Calculated properties

[HSE06+D3] C6H6N2O5 in P21/c, at 2 GPa: V/N = 9.0 A^3/atom; vs lab value: C6H6N2O5 (P21/c) at ambient pressure: volume 10.14 Å³/atom (150 K, diffraction)
[r2SCAN] V5CoSi2 in P-4m2, +3.6% uniaxial strain along [110], other dimensions held: calculated electronic band gap = 0.00 eV
[PBEsol] Ba₂LuBiO₆ in P4/mmm, no. 123, P4/mmm site ordering, fraction of unlike pairs = 33%: V/N = 15.6 A^3/atom
[HSE06] NpNi₂Pb₂ in I4/mmm, no. 139: magnetic moment per atom = 0.01 μB/atom